Simulation summary

| Compound | Symmetry | Case | Method | Result | experiment |
|---|---|---|---|---|---|
| cubic FeSrO3 | - | spins up-up-down | DFT-LDA | largest single-site spin moment (m_max) 2.582 μB; total energy with respect to the ferromagnetically initialised state 244.0 meV per Fe atom | FeSrO3 (Pm-3m): ordered moment = 2.96 μB (for Fe, at 2 K, by neutron diffraction, on a single crystal) |
| C4H10Br2CuN10 | P-1 | - | r2SCAN meta-GGA | largest single-site spin moment (m_max) 0.577 μB | - |
| sodium chromium bromide Na3CrBr6 | P-31c | on the lattice of Na3CrCl6 | DFT (PBEsol) | largest single-site spin moment (m_max) 2.714 μB | - |
| zirconium vanadium iodide ZrVI6 | P-31m | - | DFT-LDA | largest single-site spin moment (m_max) 2.128 μB | - |